Computed values

Q: What does MACE-MPA-0 (machine-learned potential) give for PbHfO2S [P4/mmm, #123]?
A: The atomic volume is 18.0 Å³/atom.

Task: estimate the PET-OMat-S (machine-learned potential) result for SbTe4 [P4/mcc] (+2.4% biaxial strain in the (001) plane).
Answer: strain energy 7.354 meV/atom and average of the two in-plane principal stresses (tension taken as positive) 1.170 GPa

Task: estimate the PET-MAD-S 1.6 (machine-learned potential) result for HfTiGe2 [P21/m].
Answer: bulk modulus K 119 GPa

Q: What does rev-vdW-DF2 give for ordered W0.5Mo0.5O3 [Pmc21, #26] ((001) plane strained biaxially by +1.5%)?
A: The hole eff. mass (directional harmonic avg.) is 1.819 m_e, the strain energy is 4.858 meV/atom and the average of the two in-plane principal stresses (tension taken as positive) is 4.092 GPa.

Task: estimate the LDA result for Cd2Sb2Te5 [P-3m1, #164] (+0.75% [11-20] uniaxial strain).
Answer: atomic volume 29.1 Å³/atom

Task: estimate the AM05 result for ordered W0.5Mo0.5Co3 [P-6m2, #187] (remark: doubtful: it includes the strain energy of another functional's geometry).
Answer: formation energy per atom -0.07 eV per atom

Q: What does PET-OMat-S (machine-learned potential) give for CrTiTaN3 [P-3m1, #164]?
A: The elastic modulus C44 is 147.3 GPa, the Poisson's ratio (Voigt–Reuss–Hill average) is 0.297, the polycrystalline longitudinal sound velocity is 6.606 km/s, the transverse sound velocity vt of the polycrystalline aggregate is 3.549 km/s and the θD from the mean sound velocity is 553.0 K.

Task: estimate the LDA result for ordered Ge0.25Si0.75O2 [C2, #5] (-2% [001] uniaxial strain).
Answer: atomic volume 12.7 Å³/atom

Task: estimate the HSE06@PBE result for monoclinic HfO2 [P21/c] (+2% biaxial strain in the (001) plane).
Answer: calculated E_gap 5.77 eV
In the lab, unstrained HfO2 (P21/c) shows a band gap of 5.9 eV.

Q: What does PBEsol give for ordered CdS0.5Te0.5 [P3m1, #156] (+1% [11-20] uniaxial strain)?
A: The strain energy is 0.272 meV/atom and the longitudinal stress in uniaxial tension (+) or compression (−) is 0.356 GPa.

Task: estimate the MACE-MPA-0 (machine-learned potential) result for ordered Ta0.5Nb0.5N [C2/m, #12] ((001) plane strained biaxially by +3%).
Answer: strain energy 35.41 meV/atom and average of the two in-plane principal stresses (tension taken as positive) 16.54 GPa

Q: What does GW (G₀W₀@PBE) give for ordered Sr0.25Ca0.75F2 [Pm-3m, #221]?
A: The calculated smallest direct gap is 10.48 eV.

Q: What does PBE give for a two-dimensional structure of ordered Hf0.75Ti0.25Se2 (uniaxially strained in-plane by -0.5%, normal to a shortest lattice vector)?
A: The strain energy is 0.211 meV/atom and the σ2D (uniaxial, tensile positive) is -0.322 N/m.

Task: estimate the PBE0 result for ordered Sn0.5Si0.5Se2 [P2, #3].
Answer: calculated E_gap 2.54 eV

Task: estimate the PBEsol result for Ag2PdSn [Pm] (-1% biaxial strain in the (001) plane).
Answer: density of states within about 0.2 eV of the Fermi energy 0.389 states/eV per atom

Q: What does HSE06@PBE give for elpasolite Cs2NaLaCl6?
A: The calculated E_gap is 6.70 eV.